Computed values

formula	space group	system	method	cell volume per atom [Å³/atom]	measured
hexagonal Ni2In	P63/mmc	-	HSE06	13.6	volume 13.56 Å³/atom (diffraction)
SnNiCu2	#123	-1.5% uniaxial strain along [110]	r2SCAN+rVV10	13.2	unstrained SnNiCu2 (Fm-3m): volume 13.26 Å³/atom (diffraction)
In5MgO8	#216	-	N12	13.4	-
Hg4ZnS4Se	#1	-	PET-OMat-S (machine-learned potential)	26.2	-
C14H18Ag2Cl4N2	#12	-	r2SCAN+D3(BJ)	11.1	-
Zr2Si2CGe3	#35	-	PBEsol	18.3	-
Ti7Mo6	R-3m	-0.75% biaxial strain in the (0001) plane	EAM (force field)	17.7	-
V5S4	#87	+0.5% uniaxial strain along [001]	PBEsol	13.6	unstrained V5S4 (I4/m): volume 14.47 Å³/atom (diffraction)